| formula | space group | case | functional | remark | result | experiment |
|---|---|---|---|---|---|---|
| Rb₂AuCuTe₂ | P-6m2, no. 187 | - | MACE-MPA-0 (machine-learned potential) | - | volume 34 Å³ per atom | - |
| MgZnCd₂Te₂Se₂ | Cm, no. 8 | - | PBEsol | - | formation energy -0.6 eV per atom | - |
| HfZr3S3Se5 | P3m1 | - | rVV10 | - | calculated band gap 0.3 eV | - |
| Nb₃Mo₃IrAl | R3, no. 146 | - | PBEsol | - | elastic constant C44 113.6 GPa; Poisson's ratio (Hill average) 0.322; longitudinal speed of sound in a polycrystal 5.914 km/s; transverse speed of sound in a polycrystal 3.029 km/s; elastic Debye temperature 402.0 K | - |
| TiNH | F-43m, no. 216 | - | revPBE0 | - | calculated band gap 2.0 eV | - |
| ScGaAl₂N₄ | P3m1, no. 156 | at 1.5 GPa | r2SCAN | - | volume 12 Å³ per atom | - |
| full-Heusler HfPd₂In | - | - | LAK | - | formation energy -0.6 eV per atom | - |
| SrIn₂O₄ | Cmcm, no. 63 | - | BLYP | doubtful: it includes the strain energy of another functional's geometry | formation energy -2.0 eV per atom | - |
| Nb4Ta4SiGe3 | Amm2 | - | r2SCAN | - | volume 17 Å³ per atom | - |
| AuRhO2 | P63/mmc | - | TASK | doubtful | hole mass (harmonic mean over directions) 3.760 m_e | - |
| RbMgInBr6 | P312 | - | PBEsol | without LO-TO splitting | highest zone-center phonon 255 cm⁻¹ | - |
| VIrCo | P6₃/mmc, no. 194 | -0.75% biaxial strain in the (0001) plane | r2SCAN | - | density of states within about 0.2 eV of the Fermi level 0.667 states/eV per atom; energy relative to the unstrained cell 2.943 meV/atom; mean in-plane stress, positive in tension -5.081 GPa | - |
| Rb2In4IClBr4 | Cmmm | - | LDA | doubtful: the cell and its end members may not have kept one structure | energy of mixing from RbIn2ClBr2 and RbIn2IBr2 in the I4/mmm structure 8.813 meV/atom | - |
| Y₂HfC₃ | I4/mmm, no. 139 | - | HISS | - | calculated band gap 0.0 eV | - |
| Ba₂Zn₂SiPb | P-6m2, no. 187 | - | PBEsol | - | volume 29 Å³ per atom | - |
| Nb₃Mo₅ | P-4m2, no. 115 | - | HSE06 | - | calculated band gap 0.0 eV | - |
| La₃NOS₂ | C2/m, no. 12 | +2.25% shear strain between [100] and [010] | PBEsol | - | lowest optical phonon at the zone centre (negative if imaginary) 62.52 cm⁻¹; mean electronic relative permittivity 6.355; long-wavelength refractive index (mean over directions) 2.521 | - |
| FrCs₂K₃Br₆ | C2/m, no. 12 | - | PET-MAD-S 1.6 (machine-learned potential) | - | volume 43 Å³ per atom | - |
| CsRb₂LuI₆ | R3, no. 146 | - | SOGGA | doubtful | electron effective mass 2.11 electron masses | - |
| HfSi₅C₆ | R3, no. 146 | +1.5% biaxial strain in the (0001) plane | PBEsol | without LO-TO splitting | highest zone-center phonon 850 cm⁻¹ | - |
| NbCu | Cmcm | on the lattice of NbIr | mTASK | - | density of states within about 0.2 eV of the Fermi level 0.824 states/eV per atom; mean Fermi velocity 3.234 10⁵ m/s | - |
| AgCu₂Al₄ | Cmmm, no. 65 | - | r2SCAN | - | calculated band gap 0.0 eV | - |
| KRbLi₂Cd₂O₄ | Cm, no. 8 | - | r2SCAN+D3(BJ) | - | mean electronic relative permittivity 3.695; long-wavelength refractive index (mean over directions) 1.922 | - |
| Sb2Se3 | C2/m | - | PET-MAD-S 1.6+D3(BJ) (machine-learned potential) | - | volume 27 Å³ per atom | Sb2Se3 (Pnma): volume = 26.92 Å³/atom (diffraction) |
| Ca2MgZn3 | R-3m | - | BLYP | - | volume 23 Å³ per atom | - |
| Cd2Si2AsP3 | C2 | - | PBEsol | - | bulk modulus 79 GPa | - |
| PtIn₂ | Fm-3m, no. 225 | +2.4% biaxial strain in the (111) plane, other dimensions held | r2SCAN-L | - | density of states within about 0.2 eV of the Fermi level 0.410 states/eV per atom; mean Fermi velocity 10.63 10⁵ m/s; energy relative to the unstrained cell 14.83 meV/atom; mean in-plane stress, positive in tension 4.359 GPa | - |
| NaLiS | F-43m | - | LDA | - | electron effective mass 0.32 electron masses | - |
| IrSF | P3m1 | at 6 GPa | HSE06+D3 | without LO-TO splitting | highest zone-center phonon 486 cm⁻¹ | - |
| InCu3S2 | C2/m | - | PBEsol | - | shear modulus (Hill average) 17.06 GPa; Young's modulus (Hill average) 46.27 GPa; Poisson's ratio (Hill average) 0.356; longitudinal speed of sound in a polycrystal 3.554 km/s; transverse speed of sound in a polycrystal 1.679 km/s | - |
| 1T-SnSe₂ | - | - | HISS+SOC | - | calculated band gap 1.4 eV | band gap = 1.2 eV (300 K, optical absorption) |
| Ge₃Si₂C | I-4m2, no. 119 | +0.5% biaxial strain in the (001) plane | PBEsol+D3(BJ) | - | density of states within about 0.2 eV of the Fermi level 0.047 states/eV per atom | - |